Simulation summary

CaB3O3(OH)5·4H2O (P21/c)
functional: LDA
ΔHf: -1.86 eV/atom

MnCo2Ge (Fm-3m)
functional: BEEF-vdW, with its ensemble's spread
ΔHf: -0.24 eV/atom
measured: formation enthalpy = -126.4 kJ/mol (powder, 298 K, high-temperature direct synthesis calorimetry)

rock-salt KBr
functional: revPBE
elastic stiffness coefficient c33: 22.1 GPa
elastic stiffness coefficient c44: 5.2 GPa
elastic stiffness coefficient c66: 5.2 GPa
measured: C44 = 5.05 GPa (adiabatic)

AuSe (C2/m), on the r2SCAN+rVV10 structure
functional: RPA
cohesive energy per atom: 2.88 eV/atom

rhombohedral SbI3
functional: MS2
atomic volume: 44.5 Å^3/atom
measured: volume = 42.20 Å³/atom (diffraction)

argyrodite Ag8GeS6
functional: MS2
remark: it relaxed far from the starting structure
atomic volume: 19.7 Å^3/atom
measured: volume = 19.99 Å³/atom (diffraction)

Ta2NiO6 (P42/mnm)
functional: B3LYP
calculated minimum direct band gap: 4.71 eV

tetragonal BaO2 (I4/mmm)
functional: BLYP
static dielectric constant ε0: 19.5
measured: static permittivity = 10.7 (C11, at 2 MHz)

VAgRb2S4 (Fddd)
functional: AM05
atomic volume: 28.8 Å^3/atom
measured: volume = 28.16 Å³/atom (diffraction)

rhombohedral Bi2Te3
functional: revPBE
remark: it relaxed far from the starting structure
atomic volume: 49.3 Å^3/atom
measured: volume = 33.95 Å³/atom (diffraction)

AlTa4C3 (P63/mmc)
functional: r2SCAN
elastic stiffness coefficient c33: 444 GPa
elastic stiffness coefficient c44: 144 GPa
elastic stiffness coefficient c66: 175 GPa

C1b NiMnSb, on the r2SCAN structure
functional: TASK
calculated bandgap energy: 0.00 eV
measured: band gap = 0 eV (C1_b half-Heusler, metallic, no gap)

hexagonal close-packed Zr
functional: PET-MAD, Reuss's bound at 300 K, on a structure that the potential relaxed and DFT didn't
bulk modulus B: 82 GPa
measured: bulk modulus = 89.2 GPa

KB6 (Pm-3m)
functional: r2SCAN
atomic volume: 10.7 Å^3/atom

PdGd (Cmcm)
functional: r2SCAN+D4
unit cell dimension a: 3.764 Å
cell parameter along the b axis: 10.634 Å
c-axis length: 4.526 Å
measured: a = 3.736, b = 10.55, c = 4.548 Å (diffraction, on the paper's own axes)

Mo5Ge3 (P63/mcm)
functional: RPBE
atomic volume: 15.7 Å^3/atom

CdI2-type VCl2 (P-3m1)
functional: PBEsol
atomic volume: 21.4 Å^3/atom

gupeiite (Fe3Si)
functional: AM05
aggregate shear modulus: 114 GPa
E (polycrystalline average): 293 GPa
orientation-averaged Poisson's ratio: 0.283
elastic stiffness coefficient c11: 312 GPa
elastic stiffness coefficient c12: 181 GPa
elastic stiffness coefficient c13: 181 GPa
measured: shear modulus = 88 GPa (experimental value quoted from Rausch and Kayser), Young's modulus = 200 GPa (polycrystal, 293 K, flexural resonance), C11 = 232 GPa (single crystal, 293 K, ultrasonic), C12 = 156 GPa (single crystal, 293 K, ultrasonic)

rock-salt EuS
functional: rev-vdW-DF2
zone-center TO phonon frequency: 213 cm^-1
measured: zone-centre TO phonon = 178 cm⁻¹ (300 K)

A15 Mo3Si (Pm-3n)
functional: vdW-DF-cx
bulk modulus B: 265 GPa

tetragonal InTlSe2 (I4/mcm)
functional: optB88-vdW
aggregate shear modulus: 13.7 GPa
E (polycrystalline average): 35.3 GPa
orientation-averaged Poisson's ratio: 0.290
elastic stiffness coefficient c11: 42.9 GPa
elastic stiffness coefficient c12: 17.6 GPa
elastic stiffness coefficient c13: 15.9 GPa
measured: C11 = 42.11 GPa (single crystal, ultrasonic pulse-echo overlap), C12 = 12.59 GPa (single crystal, ultrasonic pulse-echo overlap), C13 = 8.93 GPa (single crystal, ultrasonic pulse-echo overlap)

A15 AuNb3
functional: B3LYP
magnetization M: 0.23 μB per atom

Zn2P2S6 (C2/m), on the r2SCAN+rVV10 structure
functional: DD-r2SCANH with spin-orbit coupling
calculated bandgap energy: 3.63 eV
measured: band gap = 3.4 eV

FeGdO3 (Pnma)
functional: PBE0
ΔHf: -2.72 eV/atom
measured: formation enthalpy = -1370 kJ/mol (compiled experimental thermochemistry)